Calculated properties

Calculations on PdNi3Si4 (Pm) (+1.5% biaxial strain in the (100) plane) with GGA-PBE yield a volume of 13.2 Å³ per atom.

Calculations on zirconium orthosilicate (ZrSiO4) (F-43m, No. 216) with LDA yield a volume of 22.8 Å³ per atom. In experiments on ZrSiO4 (I41/amd), the volume is 10.90 Å³/atom (diffraction).

With PET-OMat-S (machine-learned potential), we obtain for wurtzite magnesium telluride (biaxially strained by -1% in the (0001) plane) a volume of 34.1 Å³ per atom. When unstrained MgTe (P63mc) is measured, the volume is 33.00 Å³/atom (diffraction).

Calculations on NiCo2RuSi8 (Pmmm, No. 47) with GGA-PBEsol yield a volume of 13.2 Å³ per atom.

Calculations on PtBaSi3 (I4mm, No. 107) with RPBE yield a volume of 20.5 Å³ per atom.

With r²SCAN, we obtain for Hf2N2O (P2) a volume of 12.4 Å³ per atom.

Calculations on zinc telluride (ZnTe) (P6_422, No. 181) (biaxially strained by +0.75% in the (0001) plane) with MACE-MPA-0 (machine-learned potential) yield a volume of 26.8 Å³ per atom. Measurements on unstrained ZnTe (F-43m) find a volume of 28.22 Å³/atom (diffraction).

Calculations on octalithium stannate (Li8SnO6) (P6_3cm, No. 185) with LDA yield a volume of 9.3 Å³ per atom. In the lab, Li8SnO6 (R-3) shows a volume of 8.77 Å³/atom (diffraction).

Calculations on NbMgO3 (Pm-3m, No. 221) with r²SCAN yield a volume of 12.9 Å³ per atom.

Calculations on CaKCO3F (P-6m2, No. 187) (biaxially strained by -1.2% in the (0001) plane) with GGA-PBEsol yield a volume of 13.9 Å³ per atom. Experiment gives unstrained CaKCO3F (P-6m2) a volume of 14.32 Å³/atom (293 K, diffraction).

With MACE-MPA-0 (machine-learned potential), we obtain for SnSi4 (Cm, No. 8) (biaxially strained by +1% in the (010) plane) a volume of 23.5 Å³ per atom.

With LDA, we obtain for cubic perovskite lead zirconium oxide a volume of 13.9 Å³ per atom. When PbZrO3 (Pbam) is measured, the volume is 14.27 Å³/atom (100 K, diffraction).